First-principles data

At the DFT-r2SCAN level, tetragonal HgTi (space group P4/mmm) shows a cell volume per atom of 18.6 Å³/atom. As measured, HgTi (P4/mmm) has a volume of 18.29 Å³/atom (diffraction).
According to DFT-r2SCAN, trigonal Pd₁₂La₂Si₇ (space group P3̄) has a cell volume per atom of 16.2 Å³/atom.